Simulation summary

r2SCAN+rVV10 gives NaGaO2 (R-3m, rhombohedral) a shear modulus G of 88 GPa and an elastic modulus (E) of 218 GPa.

r2SCAN gives an Ag16Cd8GeSi7S32(31-1) slab (Cm, monoclinic) (remark: perhaps lowered by a distortion) a γ_surf of 0.5 J/m^2.

LDA predicts that a HfZr(11-20) slab (P-6m2, hexagonal) has a work function of 3.4 eV.

r2SCAN predicts that ScNbO4 (Cmc21, orthorhombic) has an E_form of -3.2 eV/atom.

r2SCAN+rVV10 gives the (113) surface of LaAuBi2 (P4/nmm) a γ_surf of 0.9 J/m^2.

r2SCAN+D4 gives Tb2GeCl2 (P-3m1, trigonal) an average volume per atom of 27 A^3/atom.

r2SCAN+rVV10 predicts that MgCr2F12 (P-1, triclinic) (remark: the magnetic order is undecided) has a magnetization M of 0.1 Bohr magnetons per atom.

r2SCAN predicts that a Li4Ag4In(20-23) slab (P-3m1, trigonal) has a γ_surf of 0.8 J/m^2.

r2SCAN gives the (012) surface of Ca3Ag3Ga8 (Immm) a γ_surf of 1.0 J/m^2.

HSE06+D3 predicts that Cu2CdSiS4 (Pmn21) has a calculated Eg (direct) of 2.49 eV, a calculated fundamental gap including spin–orbit effects of 2.49 eV, a volumetric mass density of 4.41 g/cm^3 and an E_compound − E_competing phases of -31 meV per atom. Measurements on Cu2CdSiS4 (Pmn21) find a band gap of 2.52 eV (powder, UV/Vis/NIR diffuse reflectance), a band gap of 2.45 eV (wurtz-stannite, 300 K, indirect) and a density of 4.27 g/cm³ (orthorhombic, X-ray density).

r2SCAN predicts that a Sc3Rh4Ga(11-20) slab (R-3m, rhombohedral) has a work function of 4.1 eV.

r2SCAN+rVV10 gives an YPdZn(112) slab (Pnma, orthorhombic) a γ_surf of 1.5 J/m^2.

r2SCAN gives CaCdGe (P-62m, hexagonal) a shear modulus G of 41 GPa and an elastic modulus (E) of 99 GPa.

r2SCAN predicts that HgCdO2 (C2/m) has an average volume per atom of 16 A^3/atom. As measured, it has a volume of 15.04 Å³/atom (diffraction).

RPBE predicts that an inverse perovskite Yb3PbO(100) slab has a DFT-RPBE adsorption energy Ead of molecularly adsorbed CO of -0.48 eV.

RPBE gives a NaAu2Sb2(20-1) slab (C2/m, monoclinic) (remark: relaxed again to a volume 9% larger than its try's) a H adsorption energy (RPBE) of 0.62 eV, a S adsorption energy (RPBE) of -0.17 eV and a hydrogen adsorption energy minus sulfur adsorption energy calculated with the RPBE functional of 0.80 eV.

optB86b-vdW gives Sb4Te3Se3 (R3m) a calculated Eg of 0.1 eV. Experimentally, Sb2Se1.5Te1.5 (alloy) has an optical gap of 0.09 eV (optical properties).

r2SCAN+rVV10 gives a ZnBeSi2N4(010) slab (Pc, monoclinic) a semilocal IP of 6.70 eV and an EA (semi-local DFT) of 1.63 eV.

HSE06 predicts that Na2SiTeO6 (R3, rhombohedral) has an E_form of -1.8 eV/atom.

the study of doping limits (r2SCAN, against HSE06's band edges) predicts that Ca2MgO3 (P-3m1) has an n-type doping limit below the conduction band minimum of 0.53 eV and a Fermi-level limit for hole doping, measured upward from the top of the valence band of 0.22 eV.

r2SCANh gives Zr4WMo7O32 (P1, triclinic) an E_form of -2.5 eV/atom.

QSGW predicts that ZnInGeAs3 (Cm, monoclinic) has a lowest direct quasiparticle bandgap at the QSGW level of 0.47 eV.

r2SCAN gives O in an interstitial position in Co3Ni (P63/mmc, hexagonal) a single-atom oxygen binding energy in the host of 0.15 eV, a relaxation volume of one O interstitial of 10.8 Å3 and a net spin moment change of the simulation cell after inserting one oxygen atom of 2.15 μ_B.

PBEsol predicts that Fe2Co3Ga (P-3m1, trigonal) has an E_form of -0.2 eV/atom.